Simulation summary

Task: estimate the DFT-PBEsol result for MgZrIrIn in F-43m, no. 216 (uniaxially strained by +3% along [110], zero transverse strain) (remark: doubtful).
Answer: static dielectric constant ε0 40.5

Q: What does DFT-r2SCAN give for lithium azide in C2/m, no. 12?
A: The static dielectric constant ε0 is 9.1.

Q: What does DFT-PBEsol give for Ba2SF2 in P-3m1, no. 164 (at the lattice parameters of Sr2SF2)?
A: The static dielectric constant ε0 is 7.7.

Task: estimate the DFT-r2SCAN result for La4Se3SCl4 in Pm, no. 6.
Answer: static dielectric constant ε0 19.3

Q: What does DFT-PBEsol give for CsTlI2 in R3m, no. 160?
A: The static dielectric constant ε0 is 9.8.

Task: estimate the DFT-PBEsol result for CaPbF6 in Fm-3m (at 4 GPa).
Answer: static dielectric constant ε0 5.9

Q: What does DFT-PBEsol give for RbSiH2 in C2?
A: The static dielectric constant ε0 is 5.9.

Task: estimate the DFT-PBEsol result for orthorhombic zinc germanium nitride in Pna21, no. 33 (+1% strain applied along the [100] axis).
Answer: static dielectric constant ε0 10.7

Q: What does DFT-r2SCAN give for lithium niobite in P63/mmc, no. 194 (+2% biaxial strain in (10-10), no Poisson relaxation)?
A: The static dielectric constant ε0 is 17.0.

Q: What does DFT-PBEsol give for Ba2Ga4Te3Se5 in Pm, no. 6 (remark: doubtful)?
A: The static dielectric constant ε0 is 11.3.

Q: What does DFT-r2SCAN give for Ag2ZnO2 in Ibam (remark: doubtful)?
A: The static dielectric constant ε0 is 7.0.

Task: estimate the DFT-PBEsol result for β-yttrium pyrosilicate in C2/m, no. 12 ((001)-plane biaxial strain: -2%).
Answer: static dielectric constant ε0 9.1

Task: estimate the DFT-PBEsol result for beta-aluminium titanate in Cmcm, no. 63 (uniaxially strained by +2% along [001], zero transverse strain).
Answer: static dielectric constant ε0 17.0

Q: What does DFT-PBEsol give for CdZn4Se3Te2 in Imm2, no. 44 (remark: doubtful)?
A: The static dielectric constant ε0 is 11.4.

Task: estimate the DFT-PBEsol result for CaSnN2 in I-42d (remark: doubtful).
Answer: static dielectric constant ε0 14.3

Task: estimate the DFT-PBEsol result for Ba2CdTeO6 in R-3, no. 148 (+3.6% biaxial strain in (0001), no Poisson relaxation) (remark: doubtful).
Answer: static dielectric constant ε0 24.7

Q: What does DFT-PBEsol give for Ba2HgO3 in R-3m?
A: The static dielectric constant ε0 is 17.9.

Q: What does DFT-r2SCAN give for BiGaO3 in Cm, no. 8 (at 3 gigapascals) (remark: doubtful: two programs disagree under PBEsol)?
A: The static dielectric constant ε0 is 48.8.

Q: What does DFT-PBEsol give for K2MgGeSe4 in I-42m?
A: The static dielectric constant ε0 is 8.9.

Task: estimate the DFT-PBEsol result for GaVO4 in Cmcm.
Answer: static dielectric constant ε0 10.8

Q: What does DFT-PBEsol give for ZnCdInPN4 in Pc, no. 7 (remark: doubtful)?
A: The static dielectric constant ε0 is 11.9.

Task: estimate the DFT-PBEsol result for Sr2Lu2Cu2Se3S3 in Cm (+3% uniaxial strain along [010]).
Answer: static dielectric constant ε0 16.5

Task: estimate the DFT-PBEsol result for magnesium selenate in I-4, no. 82.
Answer: static dielectric constant ε0 3.8

Q: What does r²SCAN+D3(BJ)-ATM give for KCuTe in Cmcm, no. 63?
A: The static dielectric constant ε0 is 5.9.

Q: What does DFT-PBEsol give for wolframite-type ScNbO4 in P2/c (+1% uniaxial strain along [001])?
A: The static dielectric constant ε0 is 27.5.

In experiments on ZrSiO4 (I41/amd), the static permittivity is 12 (tetragonal).
Q: What does DFT-PBEsol give for zircon-type ZrSiO4?
A: The static dielectric constant ε0 is 12.7.

As measured, CaO (Fm-3m) has a static permittivity of 11.8 (283 K, dielectric measurement at 2 MHz).
Q: What does DFT-r2SCAN give for quicklime in Cmcm, no. 63?
A: The static dielectric constant ε0 is 11.0.

Task: estimate the r²SCAN+D3(BJ) result for Na2YGaS4 in I-4 (remark: doubtful: it relaxed to a cell whose proportions differ from the given one's by over 8%).
Answer: static dielectric constant ε0 8.2

Q: What does DFT-PBEsol give for Cs2MgI2Cl2 in I4/mmm, no. 139 (-1.5% strain applied along the [100] axis)?
A: The static dielectric constant ε0 is 9.0.

Task: estimate the DFT-PBEsol result for Ba2MgH6 in Fm-3m, no. 225.
Answer: static dielectric constant ε0 14.5

Q: What does DFT-PBEsol give for Cd4MgBeSe5Te in Cm, no. 8 (remark: doubtful)?
A: The static dielectric constant ε0 is 10.3.

Q: What does DFT-r2SCAN give for barium fluorosilicate in Fm-3m, no. 225?
A: The static dielectric constant ε0 is 4.4.